Calculated properties

DFT-PBE predicts that zinc-blende AlP has a lattice constant a of 5.506 Å, a density of 2.307 g/cm³, a mean distance to the nearest neighbour of 2.384 Å and a mean distance from P to its 4 nearest neighbours of 2.384 Å. Experimentally, it has a = 5.462 Å and a density of 2.38 g/cm³ (298 K). DFT-PBEsol predicts that a slab cut parallel to the (11-20) plane of Sb (slab thickness of about 11 Å) has a lattice constant a of 4.448 Å, a lattice constant b of 6.203 Å, a mean distance to the nearest neighbour of 2.840 Å and a height between the outermost atoms of 8.373 Å. DFT-PBEsol predicts that O on the N site (O_N) (site 6 of 8) in ordered Ge0.5Si2.5N4 (Pm, #6) (site fraction 1/16) has a lattice constant a of 7.693 Å, a lattice constant b of 2.954 Å, a lattice constant c of 7.728 Å, a mean distance from the doped site to its 3 nearest neighbours of 1.811 Å and a change in volume per atom of 1.132 %. PBE+D3(BJ) predicts that P on the S site (P_S) (site 3 of 5) in Hf3ZrS5Se3 (Pm, #6) (site fraction 1/10) has a lattice constant a of 6.323 Å, a lattice constant b of 3.654 Å, a lattice constant c of 11.64 Å, a mean distance from the doped site to its 3 nearest neighbours of 2.542 Å and a change in volume per atom of -1.261 %. DFT-r2SCAN predicts that Hf on the Ta site (Hf_Ta) (next to 7 Ge and 3 Si) in Ta3Ge5Si (C2, #5) (site fraction 1/9) has a lattice constant a of 4.959 Å, a lattice constant b of 8.575 Å, a lattice constant c of 6.736 Å, a mean distance from the doped site to its 10 nearest neighbours of 2.807 Å and a change in volume per atom of 0.881 %. PBE+D3(BJ) predicts that ZrTe2 (P-3m1, #164) has a lattice constant a of 3.877 Å and a lattice constant c of 6.539 Å. Measurements on ZrTe2 (P-3m1) find a = 3.946, c = 6.624 Å (single crystal, single-crystal X-ray diffraction). DFT-r2SCAN predicts that TiW4Ru5 (P4/mmm) has a lattice constant a of 2.869 Å and a lattice constant c of 17.89 Å. DFT-PBEsol predicts that SnGeSi2O8 (Pmmm) has a lattice constant a of 2.870 Å, a lattice constant b of 6.191 Å and a lattice constant c of 6.297 Å. DFT-PBEsol predicts that Pt on the Na site (Pt_Na) in NaHF2 (R-3m, #166) (site fraction 1/8) has a lattice constant a of 3.535 Å, a lattice constant c of 13.76 Å, a mean distance from the doped site to its 6 nearest neighbours of 2.461 Å and a change in volume per atom of 1.911 %. DFT-PBEsol predicts that C on the N site (C_N) (next to 4 Ge) in ordered Ge2.5Si0.5N4 (F-43m, #216) (site fraction 1/16) has a lattice constant a of 8.196 Å, a mean distance from the doped site to its 4 nearest neighbours of 1.977 Å and a change in volume per atom of 1.018 %. DFT-r2SCAN predicts that Hg on the Al site (Hg_Al) (next to 6 Al, 2 Cu and 4 Mo) in Mo2CuAl5 (P4/mmm, #123) (dopant: Hg, 10%) has a lattice constant a of 3.769 Å, a lattice constant c of 8.370 Å, a mean distance from the doped site to its 12 nearest neighbours of 2.803 Å and a change in volume per atom of 2.614 %. DFT-PBEsol gives Co2NiSi6 (C2/m, #12) a lattice constant a of 5.329 Å, a lattice constant b of 5.323 Å and a lattice constant c of 8.418 Å. PBE+D3(BJ) gives P on the Se site (P_Se) in 1T-PtSe2 (P-3m1, #164) (-1.5% biaxial strain in the (0001) plane, 1/18 doping) a lattice constant a of 3.715 Å, a lattice constant c of 4.870 Å, a mean distance from the doped site to its 3 nearest neighbours of 2.403 Å and a change in volume per atom of -1.283 %. DFT-PBE gives Na2AgBi3S6 (P-1, #2) a lattice constant a of 4.053 Å, a lattice constant b of 7.130 Å and a lattice constant c of 10.68 Å. DFT-r2SCAN gives GaAl2As3 (P3m1, #156) a lattice constant a of 4.014 Å and a lattice constant c of 9.825 Å. DFT-PBE gives Bi on the Sn site (Bi_Sn) (site 2 of 2) in ordered Sn0.2Si0.3Ge0.5 (Cm, #8) (site fraction 1/6) a lattice constant a of 7.200 Å, a lattice constant b of 4.150 Å, a lattice constant c of 17.17 Å, a mean distance from the doped site to its 4 nearest neighbours of 2.744 Å and a change in volume per atom of 1.385 %. DFT-PBEsol predicts that Ba substituting for Cs in Cs2Hg3S4 (Ibam) (12.5% Ba) has a lattice constant a of 6.297 Å, a lattice constant c of 14.10 Å, a mean distance from the doped site to its 6 nearest neighbours of 3.260 Å and a change in volume per atom of -0.983 %. DFT-PBEsol predicts that Ga substituting for Sn in Ag3Zn3CdSn (Pmm2) (1 in 4) has a lattice constant a of 3.066 Å, a lattice constant b of 8.552 Å, a lattice constant c of 5.367 Å, a mean distance from the doped site to its 14 nearest neighbours of 3.093 Å and a change in volume per atom of -1.338 %. PBE+D3(BJ) predicts that Pb on the Bi site (Pb_Bi) (site 3 of 4) in ordered BiI0.75Br0.25 (Cm, #8) (site fraction 1/12) has a lattice constant a of 14.37 Å, a lattice constant b of 4.365 Å, a lattice constant c of 10.43 Å, a mean distance from the doped site to its 5 nearest neighbours of 3.195 Å and a change in volume per atom of -0.198 %. r2SCAN+D3(BJ) predicts that Bi substituting for Sn (site 2 of 3) in Sn3S2Se4 (P3m1) (1 in 12) has a lattice constant a of 3.786 Å, a lattice constant c of 18.51 Å, a mean distance from the doped site to its 6 nearest neighbours of 2.773 Å and a change in volume per atom of 1.036 %. r2SCAN+D3(BJ) predicts that Hf4TiS2Se8 (P3m1) has a lattice constant a of 3.690 Å and a lattice constant c of 30.51 Å. DFT-r2SCAN predicts that Cd on the In site (Cd_In) (4-fold site) in KAu4In6 (P-6m2, #187) (dopant: Cd, 8.33%) has a lattice constant a of 8.208 Å, a lattice constant c of 4.420 Å, a mean distance from the doped site to its 4 nearest neighbours of 2.921 Å and a change in volume per atom of -0.334 %. DFT-PBE gives Ga on the B site (Ga_B) in Mo4FeCoB4 (P4/m, #83) (dopant: Ga, 12.5%) a lattice constant a of 5.792 Å, a lattice constant c of 3.268 Å, a mean distance from the doped site to its nearest neighbour of 2.130 Å and a change in volume per atom of 5.192 %. DFT-PBE predicts that In2NP (R3m, #160) has a lattice constant a of 3.875 Å and a lattice constant c of 38.52 Å. DFT-PBEsol gives Cu on the Pt site (Cu_Pt) (site 2 of 2) in PdPtS2 (Pmm2, #25) (site fraction 1/8) a lattice constant a of 3.466 Å, a lattice constant b of 6.085 Å, a lattice constant c of 6.945 Å, a mean distance from the doped site to its 4 nearest neighbours of 2.274 Å and a change in volume per atom of -0.171 %. DFT-PBE predicts that Mn on the Mo site (Mn_Mo) (site 2 of 2) in MoN (P63/mmc, #194) (site fraction 1/16) has a lattice constant a of 2.858 Å, a lattice constant c of 11.38 Å, a mean distance from the doped site to its 6 nearest neighbours of 2.224 Å and a change in volume per atom of -0.444 %. DFT-r2SCAN predicts that Ge7Si5 (R3, #146) has a lattice constant a of 6.789 Å and a lattice constant c of 19.43 Å. DFT-r2SCAN gives AlB2-type NbB2 (P6/mmm, #191) a lattice constant a of 3.101 Å, a lattice constant c of 3.325 Å, a density of 6.866 g/cm³, a mean distance to the nearest neighbour of 2.008 Å and a shortest distance between two atoms of 1.791 Å. Experimentally, it has a = 3.09, c = 3.3 Å (hexagonal) and a density of 6.8 g/cm³ (hexagonal, 298 K). DFT-r2SCAN predicts that P on the As site (P_As) in lautite (CuAsS) (dopant: P, 25%) has a lattice constant a of 11.28 Å, a lattice constant b of 3.727 Å, a lattice constant c of 5.366 Å, a mean distance from the doped site to its 4 nearest neighbours of 2.303 Å and a change in volume per atom of -2.462 %. DFT-PBE gives ScGaAl2S6 (R3, #146) a lattice constant a of 6.227 Å and a lattice constant c of 16.82 Å. DFT-PBEsol predicts that inverse Heusler Mn2CoAl (remark: doubtful) has a lattice constant a of 5.646 Å, a density of 7.227 g/cm³, a mean distance to the nearest neighbour of 2.445 Å and a shortest distance between two atoms of 2.445 Å. In the lab, Mn2CoAl (F-43m) shows a = 5.839 Å (polycrystal, powder XRD). DFT-r2SCAN predicts that N on the O site (N_O) (4-fold site) in baddeleyite-type HfO2 (dopant: N, 6.25%) has a lattice constant a of 5.081 Å, a lattice constant b of 5.185 Å, a lattice constant c of 5.299 Å, a mean distance from the doped site to its 4 nearest neighbours of 2.229 Å and a change in volume per atom of 0.868 %.